Computed values

| Formula | Space group | Case | Method | Remark | Result | measured |
|---|---|---|---|---|---|---|
| Cu2Bi2O2SSe | P4mm | -1.2% uniaxial strain along [001] | DSH | - | computed smallest direct gap 1.593 eV | unstrained BiCuOS0.5Se0.5 (alloy, P4/nmm): band gap = 0.89 eV (infrared diffuse reflectance) |
| TiNbCN | P4mm, #99 | - | SOGGA | - | volume 10.2 Å³/atom | - |
| vanadium iron oxide (VFe3O6) | R3, #146 | - | r²SCAN | not the ground state; doubtful | density of states within about 0.4 eV of the Fermi level 0.347 states/eV per atom; spin polarisation near the Fermi level -99.84 %; largest spin moment on one atom 3.951 μB | - |
| intermetallic AgCu2Sn | I-4m2, #119 | - | GGA-PBEsol | - | lowest optical phonon at the zone centre (negative if imaginary) 91.22 cm⁻¹; resistivity from phonons at 300 K (in the basal plane) 7.481 μΩ cm; resistivity from phonons at 300 K (along c) 8.245 μΩ cm; electron-phonon coupling constant λ 0.328; electrons' mean free path at 300 K 13.70 nm | - |
| barium copper silver oxide (Ba2Cu3AgO4) | C2/m, #12 | under uniaxial strain of +2% in the [010] direction | r²SCAN | without LO-TO splitting | highest zone-center phonon frequency 627 cm-1 | - |
| tungsten vanadium molybdenum carbide (W2VMoC4) | R3m, #160 | - | r²SCAN | - | volume 10.0 Å³/atom | - |
| AcF2I | P-3m1, #164 | - | HSE06+D3(BJ) | without LO-TO splitting | highest zone-center phonon frequency 333 cm-1 | - |
| lanthanum nickel aluminum germanide (LaNiAl4Ge2) | R-3m, #166 | biaxially strained by +2% in the (0001) plane, cell otherwise fixed | r²SCAN | - | mean distance to the nearest neighbour 2.566 Å; shortest distance from Ge to its first shell of neighbours 2.615 Å; longest distance from Ge to its first shell of neighbours 3.104 Å | - |